(1 1 0)-oriented Al5Ni4Ru surface in P4/mmm, 4.1 Å thick / PBEsol / work function Φ: 4.82 eV
α′-aluminium hydride, Al-site Zn (Zn_Al) (site 1 of 2), substituted fraction x = 1/18 / r2SCAN / lattice constant a: 6.467 Å / b-axis lattice constant: 11.07 Å / c: 6.574 Å / average bond length at the dopant site (6 nearest neighbors): 1.715 Å / volume change per atom: 0.528 %
TeSO4 in Ima2 / r2SCAN / energy at which optical absorption first reaches 10 per micrometre: 3.823 eV / reflectivity at 589 nm: 13.46 % / refractive index at 589 nm: 2.159 / imaginary part of the refractive index at 589 nm: 0.000 / refractive index at 193 nm: 1.845 / imaginary part of the refractive index at 193 nm: 1.031
Mo4Nb2W in Fmm2 / PBEsol / mean atomic volume: 15.9 A^3/atom
Fe2S2Tl in I4/mmm, neutral S-on-Tl antisite defect (S_Tl), calculated in a cell of 25 atoms / TM / D(E) averaged from about 0.4 eV below to about 0.4 eV above EF: 0.457 states/eV per atom
Al2AsIn2PSb2 in Cmm2 / HSE06 / S-wave velocity of the polycrystalline material: 2.632 km s⁻¹ / elastic Debye temperature θD: 287.7 K
Nb2NiAs in P21/m / PBEsol / D(E) averaged from about 0.2 eV below to about 0.2 eV above EF: 0.627 states/eV per atom
Cd2SeTe in P3m1, Bi substituting for Cd (next to 1 Se and 3 Te), 1 in 16 / r2SCAN / substitution energy: 2.32 eV
trimanganese silicide in Fm-3m / LDA / D(E) averaged from about 0.4 eV below to about 0.4 eV above EF: 1.118 states/eV per atom / spin polarization near the Fermi level: 47.33 % / highest spin moment of any atom: 1.816 μB [experiment: ordered moment = 0.19 μB (single crystal, for Mn, single-crystal neutron diffraction)]
(11-20)-oriented CsI5Rb4 surface in R-3m, 10.4 Å thick / LDA (remark: doubtful: it includes the strain energy of another functional's geometry) / surface energy: 0.21 J/m^2
(10-10)-oriented AuHf3Sb2Zr3 surface in P-62m, 20.0 Å thick / HSE06 / D(E) averaged from about 0.2 eV below to about 0.2 eV above EF: 0.665 states/eV per atom
At2FLa in R3m / PET-MAD-S 1.6+D3(BJ) (machine-learned potential) / elastic constant C44: 9.31 GPa / Voigt-Reuss-Hill Poisson ratio ν_VRH: 0.269
(1 1 0)-oriented AlMgNiRu surface in F-43m, 4.2 Å thick / PBEsol / D(E) averaged from about 0.2 eV below to about 0.2 eV above EF: 1.349 states/eV per atom
Sc5NCl8 in C2/m, neutral Sc vacancy (12-fold site), 28-atom cell / r2SCAN (remark: doubtful: the moment doesn't fit the electron count, so bands are partly filled on this k-mesh) / total magnetic moment per cell: 1.703 μB / highest spin moment of any atom: 0.348 μB
(11-20)-oriented La4N2O surface in R-3m, 3.6 Å thick / vdW-DF-cx / work function Φ: 0.92 eV
Mo3NS5Se6Ta3, 2D sheet, two solute atoms far from each other / LDA / D(E) averaged from about 0.4 eV below to about 0.4 eV above EF: 0.516 states/eV per atom